Calculations on K2Ca(CO3)2 [R-3m] with BEEF-vdW yield a compression modulus of 44 GPa. In the lab, it shows a bulk modulus of 46.9 GPa (single crystal, 295 K, single-crystal and powder synchrotron XRD in a diamond anvil cell).
Calculations on FeB-type YNi with BEEF-vdW, with its ensemble's spread yield a ΔHf of -0.47 eV atom⁻¹.
Calculations on LiCrGe2O6 [P2_1/c, monoclinic] with r2SCAN0 yield an orientation-averaged shear modulus G of 69.4 GPa, a polycrystalline elastic modulus E of 173 GPa, a ν_iso of 0.249, an elastic tensor component C11 of 218 GPa, an elastic tensor component C12 of 90.1 GPa and an elastic tensor component C13 of 71.2 GPa.
With vdW-DF3-opt2, we obtain for Gd5Si3 [P6_3/mcm, hexagonal] an atomic volume of 25.0 Å^3/atom. As measured, it has a volume of 25.19 Å³/atom (diffraction).
Calculations on K2Si2O5 [Cc, monoclinic] with PBE yield a ΔHf of -2.51 eV atom⁻¹. As measured, it has a formation enthalpy of -2508.7 kJ/mol, or -2.889 eV/atom (monoclinic, 298 K).
Calculations on ZnTe [F-43m] with BLYP yield an orientation-averaged shear modulus G of 21.1 GPa, a polycrystalline elastic modulus E of 52.8 GPa, a ν_iso of 0.254, an elastic tensor component C11 of 54.9 GPa, an elastic tensor component C12 of 26.2 GPa and an elastic tensor component C13 of 26.2 GPa. When it is measured, the shear modulus is 23.5 GPa, the Young's modulus is 61.1 GPa, the Poisson's ratio is 0.31, the C11 is 72.2 GPa (cubic) and the C12 is 40.78 GPa (cubic, single crystal, 298 K, constant E).
With HSE06, we obtain for farringtonite Mg3(PO4)2 [P21/c] a calculated Eg^dir of 7.11 eV.
With BLYP, we obtain for BaSnS2 [P2_1/c, monoclinic] (remark: it relaxed far from the starting structure) a calculated Eg^dir of 1.63 eV. In the lab, it shows a band gap of 2.4 eV (monoclinic).